Q: What does r2SCAN+rVV10 give for La2Ca2Sb2O (I4/mmm)?
A: The E_form is -1.71 eV per atom.

Q: What does r2SCAN+rVV10 give for Eu2TeBr2 (P-3m1)?
A: The E_form is -2.15 eV per atom.

Q: What does r2SCAN+U give for CaTi2O4 (calcium titanium oxide) (Cmcm) (non-spin-polarized)?
A: The E_form is -3.19 eV per atom.

Q: What does GGA-PBE give for intermetallic LaPdAuIn2 (P4/nmm)?
A: The E_form is -0.61 eV per atom.

Q: What does r2SCAN meta-GGA give for Y5CAs3 (P63/mcm)?
A: The E_form is -1.24 eV per atom.

Task: estimate the r2SCAN meta-GGA result for Li2MgGe (lithium magnesium germanide) (Fm-3m).
Answer: E_form -0.30 eV per atom

Task: estimate the r2SCAN+U+rVV10 result for Na2V4O9 (sodium vanadium oxide) (P4/n).
Answer: E_form -2.36 eV per atom

Task: estimate the r2SCAN+U result for KV3O5 (potassium vanadium oxide) (P2_1).
Answer: E_form -2.38 eV per atom

Q: What does r2SCAN meta-GGA give for K2MnO2 (C2221)?
A: The E_form is -1.54 eV per atom.

Task: estimate the GGA-PBE result for NiMn2O5 (nickel manganese oxide) (P-1).
Answer: E_form -1.43 eV per atom

Task: estimate the r2SCAN+rVV10 result for LiBiO2 (C2/c).
Answer: E_form -1.57 eV per atom

Task: estimate the r2SCAN+U result for Cr3VO6 (P-1).
Answer: E_form -2.40 eV per atom

Q: What does r2SCAN+U give for La2FeVO6 (P-1)?
A: The E_form is -3.03 eV per atom.

Q: What does GGA-PBE give for Li5C3S2 (P-3m1)?
A: The E_form is -0.71 eV per atom.

Task: estimate the GGA-PBE result for Cs3SbSe4 (I-43m) (non-spin-polarized).
Answer: E_form -0.88 eV per atom

Q: What does r2SCAN meta-GGA give for PbMgF6 (lead magnesium fluoride) (R-3)?
A: The E_form is -2.76 eV per atom.

Q: What does GGA-PBE give for intermetallic TiV (Fd-3m)?
A: The E_form is 0.10 eV per atom.

Q: What does r2SCAN meta-GGA give for Be2GdGeSi (I4mm)?
A: The E_form is -0.34 eV per atom.

Task: estimate the r2SCAN+U result for CoThV2O8 (cobalt thorium vanadium oxide) (I-4m2).
Answer: E_form -2.62 eV per atom

Task: estimate the r2SCAN meta-GGA result for USiS (P4/nmm).
Answer: E_form -1.16 eV per atom

Q: What does r2SCAN+rVV10 give for Cu3O4 (copper oxide) (P2_1/c)?
A: The E_form is -0.71 eV per atom.

Task: estimate the r2SCAN+rVV10 result for V2O5 (vanadia) (Ima2).
Answer: E_form -2.42 eV per atom
As measured, V2O5 (Pmmn) has a formation enthalpy of -1550.6 kJ/mol (298.15 K, combustion calorimetry).

Task: estimate the HSE06 hybrid DFT result for Be2BrCl3 (C2).
Answer: E_form -1.43 eV per atom

Task: estimate the r2SCAN+rVV10 result for VO(PO4) (vanadium oxyphosphate) (C2/m).
Answer: E_form -2.45 eV per atom
In experiments on VO(PO4) (phase not stated), the formation enthalpy is -2.4556 eV/atom (298 K).

Task: estimate the r2SCAN meta-GGA result for CsCuO2 (cesium copper oxide) (Cmcm) (non-spin-polarized).
Answer: E_form -1.14 eV per atom

Task: estimate the r2SCAN meta-GGA result for intermetallic WCo2ZnAl4 (I4/mmm).
Answer: E_form -0.31 eV per atom

Task: estimate the GGA-PBE result for Fe(OH)2 (iron(II) hydroxide) (P-3m1).
Answer: E_form -0.89 eV per atom
Measurements on it find a formation enthalpy of -574 kJ/mol, or -1.19 eV/atom (trigonal).

Task: estimate the rev-vdW-DF2 result for demicheleite-(I) (bismuth sulfide iodide).
Answer: E_form -0.45 eV per atom
As measured, BiSI (Pnma) has a formation enthalpy of -121.2 kJ/mol (powder, 298 K, EMF with an ionic-liquid electrolyte).

Q: What does r2SCAN meta-GGA give for LaAu2Sb (lanthanum gold antimonide) (P6_3/mmc)?
A: The E_form is -0.86 eV per atom.

Q: What does GGA-PBE give for intermetallic ScPt2Be (Pnma)?
A: The E_form is -1.00 eV per atom.

Task: estimate the r2SCAN+U result for Ba2VSi2O8 (P4bm).
Answer: E_form -3.17 eV per atom

Q: What does r2SCAN meta-GGA give for intermetallic Zr4Al3 (P6/mmm) (non-spin-polarized)?
A: The E_form is -0.51 eV per atom.